| Compound | Symmetry | Case | experiment | Theory | Remark | Cell volume per atom [A^3/atom] |
|---|---|---|---|---|---|---|
| TiNbGe2 | Cmmm | at p = 10 GPa | - | MACE-MPA-0 (machine-learned potential) | - | 15.6 |
| NbTi3Si3Ge | Pm | - | - | GGA-PBEsol | - | 14.9 |
| LiSr2Ge3 | Pnnm | - | - | MACE-MPA-0 (machine-learned potential) | - | 25.5 |
| TiCoNiSi6 | P3m1 | - | - | GGA-PBE | - | 14.3 |
| B1 indium nitride | - | - | InN (P63mc): volume 15.39 Å³/atom (diffraction) | GGA-PBE | - | 12.9 |
| Al2Ga2NAs3 | Pm | - | - | GGA-PBEsol | - | 19.4 |
| Li2FeNi3O8 | R-3m | - | - | GGA-PBE | doubtful | 9.5 |
| willemite-II silicon nitride | I-43d | - | Si3N4 (P63/m): volume 10.40 Å³/atom (295 K, diffraction) | GGA-PBEsol | - | 9.6 |
| Ni2Sn | P6_3/mmc | - | - | LAK | - | 14.3 |
| Sr2NbZrO6 | P4/mmm | - | - | SevenNet-0 (machine-learned potential) | - | 14.3 |
| Ta3TiSi8 | C222 | +1.2% strain applied along the [010] axis | - | GGA-PBEsol | - | 14.3 |
| TiNbCN | R3m | - | - | GGA-PBE | - | 10.5 |
| ordered Ta0.25Nb0.75C | C2/m | at p = 3 GPa | - | PET-MAD-S 1.6 (machine-learned potential) | - | 11.2 |
| olivine-type CaCoSiO4 | - | - | - | PBE+U | - | 12.6 |
| Pd (palladium) | Fm-3m | - | volume 14.75 Å³/atom (diffraction) | r²SCAN | - | 15.0 |
| Pt3SSe5 | P3m1 | - | - | PBE+D3(BJ) | - | 19.3 |